Simulation summary

## hP12-tungsten diboride in No. 194
PBEsol + SOC results
resistivity at 300 K with current parallel to a: 16 μΩ cm
ρ (I ∥ c) at 300 K: 8.4 μΩ cm
observed: resistivity 23.49 μΩ cm (polycrystal, 295 K, four-point probe)